At the Boltzmann equation in r2SCAN+rVV10 level, CuCdPtTiO6 (space group P2221, #17) (temperature: 300) (remark: without scattering by spins) shows a lattice thermal conductivity (κ_xx + κ_yy + κ_zz)/3 at room temperature (r2SCAN, BTE) of 6.13 W m-1 K-1, a minimum over directions of the lattice thermal conductivity (LTC) at room temperature using r²SCAN with a dispersion correction of 4.04 W m-1 K-1 and a lattice thermal conductivity anisotropy κ_max/κ_min at room temperature (dispersion-corrected r2SCAN) of 2. According to Boltzmann equation in r2SCAN, MgZn2As2 (space group P-3m1, #164) (temperature: 300) has a lattice thermal conductivity (κ_xx + κ_yy + κ_zz)/3 at room temperature (r2SCAN, BTE) of 2.53 W m-1 K-1, a smallest principal value of the lattice thermal conductivity tensor at room temperature from the Boltzmann transport equation with r²SCAN of 1.84 W m-1 K-1, a r2SCAN Boltzmann-transport lattice thermal conductivity anisotropy (highest/lowest direction) at room temperature of 1.56, an average frequency-normalised phonon linewidth at room temperature (Boltzmann transport, r2SCAN) of 5.67 % and a Wigner coherence term as a fraction of the total lattice thermal conductivity at room temperature (r2SCAN, Boltzmann transport) of 11.11 %. At the Boltzmann equation in r2SCAN level, Sr3TeO6 (space group P21/c) (temperature: 300) shows a lattice thermal conductivity (κ_xx + κ_yy + κ_zz)/3 at room temperature (r2SCAN, BTE) of 2.10 W m-1 K-1, a smallest principal value of the lattice thermal conductivity tensor at room temperature from the Boltzmann transport equation with r²SCAN of 1.94 W m-1 K-1, a r2SCAN Boltzmann-transport lattice thermal conductivity anisotropy (highest/lowest direction) at room temperature of 1.21, a r2SCAN average phonon linewidth-to-frequency ratio at room temperature of 3.2 % and a relative coherence contribution to the lattice thermal conductivity at room temperature (r2SCAN) of 18 %. According to Boltzmann equation in r2SCAN, Cs2MoSiN4 (space group F-43m) (temperature: 300) has a lattice thermal conductivity (κ_xx + κ_yy + κ_zz)/3 at room temperature (r2SCAN, BTE) of 7.17 W m-1 K-1, a smallest principal value of the lattice thermal conductivity tensor at room temperature from the Boltzmann transport equation with r²SCAN of 7.17 W m-1 K-1, a r2SCAN Boltzmann-transport lattice thermal conductivity anisotropy (highest/lowest direction) at room temperature of 1.00 and a r2SCAN average phonon linewidth-to-frequency ratio at room temperature of 1.7 %. According to Boltzmann equation in r2SCAN+rVV10, ScSbS3 (space group Pnma, #62) (temperature: 300) has a lattice thermal conductivity (κ_xx + κ_yy + κ_zz)/3 at room temperature (r2SCAN, BTE) of 4.09 W m-1 K-1, a minimum over directions of the lattice thermal conductivity (LTC) at room temperature using r²SCAN with a dispersion correction of 1.57 W m-1 K-1, a lattice thermal conductivity anisotropy κ_max/κ_min at room temperature (dispersion-corrected r2SCAN) of 5, a mean fractional phonon linewidth ⟨Γ/ω⟩ at room temperature from vdW-corrected r²SCAN of 1.6 % and a Wigner coherence term as a fraction of the total lattice thermal conductivity at room temperature (r2SCAN, Boltzmann transport) of 4.62 %. According to Boltzmann equation in r2SCAN+rVV10, Ag3TaTe4 (space group P-43m, #215) (temperature: 300) has a lattice thermal conductivity (κ_xx + κ_yy + κ_zz)/3 at room temperature (r2SCAN, BTE) of 2.17 W m-1 K-1, a smallest principal value of the lattice thermal conductivity tensor at room temperature from the Boltzmann transport equation with r²SCAN of 2.17 W m-1 K-1, a r2SCAN Boltzmann-transport lattice thermal conductivity anisotropy (highest/lowest direction) at room temperature of 1.00, an average frequency-normalised phonon linewidth at room temperature (Boltzmann transport, r2SCAN) of 2.10 % and a Wigner coherence term as a fraction of the total lattice thermal conductivity at room temperature (r2SCAN, Boltzmann transport) of 2.00 %. According to Boltzmann equation in r2SCAN, Cu2HgZn2Si2Te8 (space group P-4) (temperature: 300) has a lattice thermal conductivity (κ_xx + κ_yy + κ_zz)/3 at room temperature (r2SCAN, BTE) of 2.34 W m-1 K-1, a smallest principal value of the lattice thermal conductivity tensor at room temperature from the Boltzmann transport equation with r²SCAN of 1.30 W m-1 K-1, a r2SCAN Boltzmann-transport lattice thermal conductivity anisotropy (highest/lowest direction) at room temperature of 2.20, an average frequency-normalised phonon linewidth at room temperature (Boltzmann transport, r2SCAN) of 1.32 % and a Wigner coherence term as a fraction of the total lattice thermal conductivity at room temperature (r2SCAN, Boltzmann transport) of 3.38 %. At the Boltzmann equation in r2SCAN level, MgGa2O4 (space group P4122, #91) (temperature: 300) shows a lattice thermal conductivity (κ_xx + κ_yy + κ_zz)/3 at room temperature (r2SCAN, BTE) of 28.10 W m-1 K-1, a κ_lat along the lowest-conductivity axis (T = 300 K, r²SCAN) of 27.3 W m-1 K-1, a r2SCAN Boltzmann-transport lattice thermal conductivity anisotropy (highest/lowest direction) at room temperature of 1.08, an average frequency-normalised phonon linewidth at room temperature (Boltzmann transport, r2SCAN) of 0.96 % and a Wigner coherence term as a fraction of the total lattice thermal conductivity at room temperature (r2SCAN, Boltzmann transport) of 1.87 %. Measurements on MgGa2O4 (spinel, Fd-3m) find a thermal conductivity of 16.26 W/(m K) (single crystal, 298 K). According to Boltzmann equation in r2SCAN, Ba3LaAlGeO8 (space group Pc) (temperature: 300) has a lattice thermal conductivity (κ_xx + κ_yy + κ_zz)/3 at room temperature (r2SCAN, BTE) of 1.34 W m-1 K-1, a smallest principal value of the lattice thermal conductivity tensor at room temperature from the Boltzmann transport equation with r²SCAN of 1.11 W m-1 K-1, a r2SCAN Boltzmann-transport lattice thermal conductivity anisotropy (highest/lowest direction) at room temperature of 1.32, a r2SCAN average phonon linewidth-to-frequency ratio at room temperature of 3.5 % and a Wigner coherence term as a fraction of the total lattice thermal conductivity at room temperature (r2SCAN, Boltzmann transport) of 28.80 %. At the Boltzmann equation in r2SCAN+rVV10 level, CsAlTe2 (space group C2/c, #15) (temperature: 300) shows a lattice thermal conductivity (κ_xx + κ_yy + κ_zz)/3 at room temperature (r2SCAN, BTE) of 0.52 W m-1 K-1, a smallest principal value of the lattice thermal conductivity tensor at room temperature from the Boltzmann transport equation with r²SCAN of 0.28 W m-1 K-1, a r2SCAN Boltzmann-transport lattice thermal conductivity anisotropy (highest/lowest direction) at room temperature of 2.33, a mean fractional phonon linewidth ⟨Γ/ω⟩ at room temperature from vdW-corrected r²SCAN of 3.0 % and a wave-like tunneling fraction of the lattice thermal conductivity at room temperature from r2SCAN with van der Waals corrections of 26 %. According to Boltzmann equation in r2SCAN+rVV10, Te2Se (space group P2/c, #13) (temperature: 300) has a lattice thermal conductivity (κ_xx + κ_yy + κ_zz)/3 at room temperature (r2SCAN, BTE) of 0.91 W m-1 K-1, a smallest principal value of the lattice thermal conductivity tensor at room temperature from the Boltzmann transport equation with r²SCAN of 0.48 W m-1 K-1, a r2SCAN Boltzmann-transport lattice thermal conductivity anisotropy (highest/lowest direction) at room temperature of 3.09, an average frequency-normalised phonon linewidth at room temperature (Boltzmann transport, r2SCAN) of 2.57 % and a Wigner coherence term as a fraction of the total lattice thermal conductivity at room temperature (r2SCAN, Boltzmann transport) of 5.93 %. According to Boltzmann equation in r2SCAN, SrTeO3 (space group P21/c, #14) (temperature: 300) has a lattice thermal conductivity (κ_xx + κ_yy + κ_zz)/3 at room temperature (r2SCAN, BTE) of 1.97 W m-1 K-1, a smallest principal value of the lattice thermal conductivity tensor at room temperature from the Boltzmann transport equation with r²SCAN of 1.53 W m-1 K-1, a r2SCAN Boltzmann-transport lattice thermal conductivity anisotropy (highest/lowest direction) at room temperature of 1.48, a r2SCAN average phonon linewidth-to-frequency ratio at room temperature of 3.4 % and a relative coherence contribution to the lattice thermal conductivity at room temperature (r2SCAN) of 15 %. According to Boltzmann equation in r2SCAN, rutile-type SiO2 (temperature: 300) has a lattice thermal conductivity (κ_xx + κ_yy + κ_zz)/3 at room temperature (r2SCAN, BTE) of 83.83 W m-1 K-1, a κ_lat along the lowest-conductivity axis (T = 300 K, r²SCAN) of 66.1 W m-1 K-1, a r2SCAN Boltzmann-transport lattice thermal conductivity anisotropy (highest/lowest direction) at room temperature of 1.81, an average frequency-normalised phonon linewidth at room temperature (Boltzmann transport, r2SCAN) of 0.46 % and a Wigner coherence term as a fraction of the total lattice thermal conductivity at room temperature (r2SCAN, Boltzmann transport) of 0.42 %. As measured, it has a thermal conductivity of 80 W/(m K) (single crystal, 295 K, time-domain thermoreflectance). At the Boltzmann equation in r2SCAN level, Ra6LuAc(BO3)6 (space group R-3, #148) (temperature: 300) shows a lattice thermal conductivity (κ_xx + κ_yy + κ_zz)/3 at room temperature (r2SCAN, BTE) of 0.71 W m-1 K-1, a smallest principal value of the lattice thermal conductivity tensor at room temperature from the Boltzmann transport equation with r²SCAN of 0.62 W m-1 K-1, a r2SCAN Boltzmann-transport lattice thermal conductivity anisotropy (highest/lowest direction) at room temperature of 1.45, an average frequency-normalised phonon linewidth at room temperature (Boltzmann transport, r2SCAN) of 7.46 % and a Wigner coherence term as a fraction of the total lattice thermal conductivity at room temperature (r2SCAN, Boltzmann transport) of 45.35 %. According to Boltzmann equation in r2SCAN, Ca11Fe2N10 (space group Cm) (temperature: 300) (remark: without scattering by spins) has a lattice thermal conductivity (κ_xx + κ_yy + κ_zz)/3 at room temperature (r2SCAN, BTE) of 2.97 W m-1 K-1, a smallest principal value of the lattice thermal conductivity tensor at room temperature from the Boltzmann transport equation with r²SCAN of 2.33 W m-1 K-1 and a r2SCAN Boltzmann-transport lattice thermal conductivity anisotropy (highest/lowest direction) at room temperature of 1.69. At the Boltzmann equation in r2SCAN level, Zn2SiO4 (space group I-42d) (temperature: 300) shows a lattice thermal conductivity (κ_xx + κ_yy + κ_zz)/3 at room temperature (r2SCAN, BTE) of 10.56 W m-1 K-1, a smallest principal value of the lattice thermal conductivity tensor at room temperature from the Boltzmann transport equation with r²SCAN of 10.28 W m-1 K-1, a r2SCAN Boltzmann-transport lattice thermal conductivity anisotropy (highest/lowest direction) at room temperature of 1.08, an average frequency-normalised phonon linewidth at room temperature (Boltzmann transport, r2SCAN) of 1.31 % and a Wigner coherence term as a fraction of the total lattice thermal conductivity at room temperature (r2SCAN, Boltzmann transport) of 2.48 %.